DFT results

## hexagonal FeNiSb (P$\bar{6}$2m, hexagonal)
r²SCAN+rVV10 results
remark: not the ground state
total magnetic moment per atom: 0.92 Bohr magnetons per atom
experiment: FeNiSb (C1_b half-Heusler, F-43m): saturation moment per atom = 0.787 μB

## orthorhombic ordered Ge$_{0.75}$Si$_{0.25}$O$_{2}$ (Immm, orthorhombic)
SCAN+rVV10 results
theoretical E$_{gap}$: 3.07 eV

## monoclinic In$_{2}$Ga$_{2}$Se$_{3}$Te (Cm, monoclinic)
HSE06+D3(BJ) results
remark: without LO-TO splitting
maximum zone-center phonon frequency (no LO-TO splitting): 294 cm⁻¹

## orthorhombic NbVN$_{2}$ (Pmm2, orthorhombic), 1 + 1 superlattice
HSE06 results
volume per atom: 9.5 Å^3/atom

## orthorhombic In$_{4}$AlP$_{4}$Sb (Imm2, orthorhombic)
GGA-PBEsol results
remark: doubtful: the gap is so narrow that the bands may be inverted
conduction-band effective mass: 0.05 mₑ

## monoclinic PdSnSe$_{3}$ (C2/m, monoclinic)
rVV10 results
formation enthalpy: -0.28 eV atom⁻¹

## trigonal Ni$_{2}$Ga$_{2}$Sn (P$\bar{3}$m1, trigonal)
GGA-PBEsol results
lowest optical-branch frequency at the BZ center (negative for an imaginary mode): 95.45 cm⁻¹
phonon contribution to the basal-plane electrical resistivity at 300 K: 12.03 uOhm cm
e-ph resistivity at 300 K (I ∥ c): 16.84 uOhm cm
electron-phonon mass enhancement parameter λ: 0.273
electron MFP at 300 K: 11.62 nm

## rhombohedral ordered Cs$_{0.5}$Na$_{0.5}$H (R3m, rhombohedral)
MACE-MPA-0 (machine-learned potential) results
C11: 24.69 GPa
C12: 15.07 GPa
C13: 6.12 GPa
C33: 37.08 GPa
C44: 6.03 GPa

## InBr3 (C2/m)
r²SCAN+D3(BJ) results
highest Γ-point phonon frequency of the simulation cell: 205.4 cm⁻¹

## orthorhombic V$_{5}$Cu (Cmmm, orthorhombic)
r²SCAN results
DOS within ~0.2 eV of E$_{F}$: 1.006 states/eV per atom

## ordered In₀.₂₅Ga₀.₂₅Al₀.₅P₀.₅Sb₀.₅ (P2, no. 3), +2.4% biaxial strain in (001), no Poisson relaxation
HSE06 results
theoretical minimum direct band gap: 0.783 eV
E$_{strain}$: 12.96 meV per atom
average of the two in-plane principal stresses (tension taken as positive): 3.185 GPa

## tetragonal InGa$_{2}$Al$_{2}$As$_{5}$ (I$\bar{4}$m2, tetragonal)
vdW-DF-C09 results
theoretical minimum direct band gap: 0.658 eV

## orthorhombic CuGeO$_{3}$, +0.5% biaxial strain in the (001) plane
r²SCAN+D3(BJ) results
remark: not the ground state
total magnetic moment per atom: 0.20 Bohr magnetons per atom

## rhombohedral Cd$_{4}$ZnSTe$_{4}$ (R3m, rhombohedral)
PBEsol+D3 results
volume per atom: 30.6 Å^3/atom

## hexagonal CsLiSe (P$\bar{6}$m2, hexagonal)
RPA@r²SCAN results
formation enthalpy: -1.36 eV atom⁻¹

## orthorhombic TeO$_{2}$ (Fdd2, orthorhombic)
GGA-PBEsol results
remark: doubtful: it relaxed to a cell whose proportions differ from the given one's by over 8%
volume per atom: 15.5 Å^3/atom
experiment: TeO2 (P41212): volume = 14.70 Å³/atom (diffraction)

## orthorhombic ZnGa$_{2}$SiAs$_{2}$P$_{2}$ (Fmm2, orthorhombic)
HSE06 results
average distance between P and its 4 nearest neighbours: 2.360 angstrom

## TaW2Ru2 (I4/mmm)
BEEF-vdW results
DOS within ~0.2 eV of E$_{F}$: 1.160 states/eV per atom

## trigonal Cd$_{3}$Mg$_{3}$S$_{2}$Se$_{4}$ (P3m1, trigonal)
AM05 results
formation enthalpy: -0.90 eV atom⁻¹

## trigonal V$_{3}$ReW$_{2}$P$_{6}$ (P$\bar{3}$1m, trigonal)
HSE06 results
formation enthalpy: -0.70 eV atom⁻¹

## Ca4PbTe5 (I4/mmm)
GGA-PBEsol results
remark: without LO-TO splitting
maximum zone-center phonon frequency (no LO-TO splitting): 186 cm⁻¹

## BaHgPH (P4/nmm)
HSE06 results
theoretical minimum direct band gap: 0.280 eV
C11: 94.46 GPa
C12: 29.22 GPa
C13: 27.78 GPa
C33: 45.78 GPa
C44: -67.29 GPa

## orthorhombic NiSbTe (Pmn2$_{1}$, orthorhombic)
GGA-PBEsol results
bulk elastic modulus: 95 GPa

## monoclinic CsAuO$_{2}$ (C2/m, monoclinic)
GGA-PBEsol results
remark: doubtful
static relative permittivity: 8.6